First-principles data

1. Li5PS4Cl2 (Amm2), +1.5% uniaxial strain along [010]: DFT-r2SCAN volume per atom 18.5 A^3/atom
2. MnS (R-3m): DFT-PBEsol volume per atom 16.0 A^3/atom; vs experiment: MnS (F-43m): volume = 21.95 Å³/atom (diffraction)